Computed values

CsCaAlTe$_3$ (No. 63) was studied in r2SCAN+rVV10, where its formation enthalpy equals -1.28 eV atom⁻¹. SiAs$_2$O$_7$ (No. 4) was studied in r2SCAN, where its density equals 3.93 g/cm3, its formation energy with respect to competing phases equals 53 meV/atom and its cohesive energy of the solid equals 4.73 eV atom⁻¹. Within r2SCAN, a neutral N vacancy in Li12Mg3Hf2Zr7N18 (C2/m) (N-rich) is found to have an E$_{form}$ of 4.18 eV. Re$_2$AlGe (No. 99) was studied in r2SCAN, where its formation enthalpy equals -0.08 eV atom⁻¹. Experimentally, Ca2SnO4 (Pbam) has a volume of 13.02 Å³/atom (diffraction). Within r2SCAN, Ca2SnO4 (Pbam) is found to have an atomic volume of 13.0 Å³/atom. Within r2SCAN, Sr$_2$Ca$_7$N$_6$(201) (No. 8) (remark: may be polar) is found to have a surface energy of 0.83 J m-2. La3FeO6 (Cmc21) was studied in HSE06, where its formation enthalpy equals -3.14 eV atom⁻¹. Within r2SCAN, BaVReO$_7$ (No. 4) is found to have a net magnetic moment μ of 0.00 μ_B/atom. Within r2SCAN, Ti$_5$CuAl$_4$ (No. 83) (spin-paired calculation) is found to have a density of 4.37 g/cm3, a cohesive energy of the solid of 4.53 eV atom⁻¹ and a total density of states (TDOS) at E$_F$ of 0.909 per eV per atom. Cs$_2$Sc$_6$GeTe$_8$ (No. 162) was studied in r2SCAN+rVV10, where its net magnetic moment μ equals 0.00 μ_B/atom. Ag$_3$Zn$_2$Al (No. 11) was studied in r2SCAN, where its formation enthalpy equals -0.03 eV atom⁻¹. Within r2SCAN, neutral Vac$_{\mathrm{N}}$ in Zr$_3$Re$_{10}$N$_{20}$ (No. 58) (N-rich limit) is found to have an E$_{form}$ of 0.26 eV.